Calculated properties

tetragonal NbZrN2 [No. 123], -0.5% biaxial strain in the (001) plane
functional: MACE-MPA-0 (machine-learned potential)
energy relative to the unstrained cell: 1.088 meV/atom
mean in-plane stress, positive in tension: -3.043 GPa

trigonal Cd5MgS3Se3 [No. 156], -1.5% biaxial strain in the (0001) plane
functional: PET-OMAD-S (machine-learned potential)
energy relative to the unstrained cell: 3.186 meV/atom
mean in-plane stress, positive in tension: -1.314 GPa

cubic Al2IrLi [No. 225], on the lattice of LiIrGa2
functional: DFT-PBE
density of states within about 0.2 eV of the Fermi level: 0.393 states/eV per atom
mean Fermi velocity: 7.744 10⁵ m/s

orthorhombic Cs4HFBr2 [No. 65]
functional: PBE0@PBE
calculated band gap: 4.86 eV

orthorhombic Sn2NiCu5 [No. 38]
functional: DFT-PBEsol
formation energy: -0.06 eV per atom

monoclinic NiPt5Co2Si8 [No. 8]
functional: DFT (LDA)
remark: doubtful: it includes the strain energy of another functional's geometry
formation energy: -0.72 eV per atom

cubic Au2Sc [No. 227]
functional: SevenNet-l3i5 (machine-learned potential)
volume: 19.7 Å³ per atom

orthorhombic In2Pb2O5 [No. 46]
functional: PBE+D3
lowest optical phonon at the zone centre (negative if imaginary): 40.06 cm⁻¹

trigonal ordered ZnS0.625Se0.375 [No. 156], -2% biaxial strain in the (0001) plane
functional: DFT-PBEsol
hole mass (harmonic mean over directions): 0.384 m_e
energy relative to the unstrained cell: 8.149 meV/atom
mean in-plane stress, positive in tension: -3.123 GPa

rhombohedral Sn2Cu3Ni3 [No. 160], at 10 GPa
functional: DFT-PBEsol
density of states within about 0.2 eV of the Fermi level: 0.427 states/eV per atom

orthorhombic ordered Ge0.25Si0.75O2 [No. 65], +3% biaxial strain in the (010) plane, other dimensions held
functional: PET-MAD-S 1.6 (machine-learned potential)
lowest optical phonon at the zone centre (negative if imaginary): 235.7 cm⁻¹

trigonal Sn2ZrBa3O9 [No. 164]
functional: DFT (r2SCAN)
volume: 14.3 Å³ per atom

AgFeF4 [Cmmm], -1.5% uniaxial strain along [100]
functional: HSE03
calculated band gap: 1.86 eV

rutile SnO2 [P42/mnm], -1.5% biaxial strain in the (001) plane
functional: rigid-ion Morse (force field)
volume: 11.7 Å³ per atom
expt.: unstrained SnO2 (P42/mnm): volume = 11.91 Å³/atom (diffraction)

hexagonal Cr3C2N [No. 189], +0.8% biaxial strain in the (0001) plane
functional: DFT-PBE
remark: doubtful
volume: 8.3 Å³ per atom

monoclinic ZrHfMg4O8 [No. 12]
functional: DFT-PBEsol
volume: 11.7 Å³ per atom